First-principles data

3R-MoSe2 (R3m); MACE-MPA-0+D3(BJ) (machine-learned potential); E_f -0.7 eV per atom [experiment: MoSe2 (P63/mmc): formation enthalpy = -234.2 kJ/mol (powder, 298.15 K, fluorine-combustion calorimetry)]
tin germanide Sn4Ge3 (C2/m); GGA-PBE; density of states within about 0.2 eV of the Fermi energy 0.474 states/eV per atom
TaAsBr, germanium substitutional on arsenic in a sheet, 25% Ge doping; GGA-PBE (remark: doubtful); E_vac − E_F 3.5 eV
ordered Sn1.5Ge1.5N4 (R3); HSE06+D3(BJ); theoretical maximum gap around the Fermi energy 1.990 eV; theoretical energy gap between occupied and unoccupied states 1.990 eV
ordered Hf0.25Ti0.75Si2 (C222); r²SCAN; lattice constant a 4.842 angstrom; b 8.630 angstrom; cell length c 8.329 angstrom
marshite (CuI), (110) surface, 6.3 Å thick film; GGA-PBEsol; EA 4.0 eV [experiment: CuI (F-43m): electron affinity = 3 eV]
ordered W0.5Mo0.5O3 (Pmn2_1), two-dimensional crystal, 3 monolayers; r2SCAN+rVV10 (remark: doubtful); E_vac − E_VBM 8.5 eV
ordered CdS0.5Se0.5 (P3m1), silver substitutional on cadmium (site 2 of 6), 5.56% Ag doping; HSE; theoretical maximum gap around the Fermi energy 1.321 eV; theoretical energy gap between occupied and unoccupied states 0.000 eV
niobium molybdenum rhenium sulfide NbMo2ReS8 (Pm), two-dimensional crystal, 2 monolayers; PBE+D3(BJ); theoretical lowest direct band-gap energy E_dir 1.124 eV
InAl2PAs2 (100) (I-4m2), 6.1 Å thick film; DFT-LDA (remark: doubtful: it includes the strain energy of another functional's geometry); surface formation energy 0.9 J/m^2
iron niobium telluride FeNbTe3 (P2_1/m), two-dimensional crystal, 2 monolayers; DFT-LDA; density of states within about 0.2 eV of the Fermi energy 0.456 states/eV per atom; spin polarization near E_F 10.63 %; maximum site-projected spin moment 1.938 μB
orthorhombic Ta2NiSe5; PBE+D3(BJ); lattice constant a 3.443 angstrom; b 12.68 angstrom; cell length c 15.56 angstrom; volumetric mass density 7.974 g/cm^3; average nearest-neighbor distance 2.466 angstrom; average spacing between neighboring layers 6.342 angstrom
ordered PtGe0.5Si0.5 (100) (Pmma), 5.0 Å thick film; GGA-PBE; average nearest-neighbor distance 2.457 angstrom; slab thickness between the outermost nuclei 2.601 angstrom; shortest interatomic distance d_min 2.438 angstrom
TiGe3O8 (P3m1); WC; volume 22 Å^3/atom
zirconium telluride ZrTe2 (P-3m1), with -0.75% equibiaxial strain applied parallel to (0001); PBE+D3(BJ); density of states within about 0.4 eV of the Fermi energy 0.363 states/eV per atom
Ag-In-Bi compound AgInBi (Imm2), (010) surface, 10.6 Å thick film; AM05; density of states within about 0.2 eV of the Fermi energy 0.559 states/eV per atom
H2Cd2O2BrCl (11-20) (P3m1), 5.5 Å thick film; HSE; EA 3.7 eV
CdSnSb2 (R3m); PET-OMAD-S (machine-learned potential); elastic constant C44 13.98 GPa; Poisson's ratio ν_H in the Hill approximation 0.346; longitudinal wave velocity of the polycrystalline aggregate 3.234 km/s; isotropic aggregate V_S 1.568 km/s; Debye temperature from elastic wave velocities 161.5 K
ordered In0.5Ga0.5Se (R3m), two-dimensional crystal, 1L; PBE+D3 (remark: doubtful: it includes the strain energy of another functional's geometry); E_f -0.5 eV per atom
rock-salt NiO (001), 10.2 Å thick film; GGA-PBEsol (remark: not the ground state); surface formation energy 0.5 J/m^2
CuAg3In4S8 (Pm); GGA-PBEsol; average distance d_avg from Ag to the 4 nearest atoms 2.482 angstrom; average distance d_avg from Cu to the 4 nearest atoms 2.306 angstrom
Pd2Ni3 (Immm), (001) surface, 20.3 Å film; GGA-PBE; magnetic moment per atom 0.6 Bohr magnetons per atom
TaNbCTe (Imm2); vdW-DF-cx; average Fermi velocity 3.594 10⁵ m/s
MoSeTe (C2/m), two-dimensional crystal, 1L; rev-vdW-DF2; EA 4.1 eV
ZnSnAsSb (R3m), neutral As-on-Sn antisite, 28-atom cell; r²SCAN; density of states within about 0.4 eV of the Fermi energy 0.115 states/eV per atom
SnHfO4 (Cmmm); GGA-PBEsol; theoretical lowest direct band-gap energy E_dir 2.291 eV
lithium zinc phosphide LiZnP (F-43m), (110) surface, 6.1 Å thick film; GGA-PBE; average nearest-neighbor distance 2.436 angstrom; slab thickness between the outermost nuclei 4.449 angstrom; shortest interatomic distance d_min 2.367 angstrom
Sn4S5TeSe2 (Cm); r²SCAN; isotropic shear modulus μ (Hill approximation) 24.94 GPa; Young's modulus (Voigt–Reuss–Hill average) 62.14 GPa; maximum phonon frequency at Γ (simulation cell) 310.5 cm⁻¹; enthalpy of mixing ΔH_mix from the R3m end members Sn4S5Se3 and Sn4S5Te3 3.858 meV atom⁻¹; Poisson's ratio ν_H in the Hill approximation 0.246; longitudinal wave velocity of the polycrystalline aggregate 3.884 km/s
FeSi-type RuGe (001), 7.2 Å thick film; revPBE (remark: doubtful: it includes the strain energy of another functional's geometry); surface formation energy 1.5 J/m^2
iron nickel silicide FeNi3Si2 (Amm2); PET-OMat-S (machine-learned potential); E_f -0.3 eV per atom
ThOSe (100) (P4/nmm), 6.0 Å thick film; SevenNet-l3i5 (machine-learned potential); surface formation energy 1.0 J/m^2
CaF2-type CoSi2 (111), 15.3 Å thick film; GGA-PBEsol; E_vac − E_F 5.2 eV [experiment: CoSi2 (Fm-3m): work function = 4.4 eV]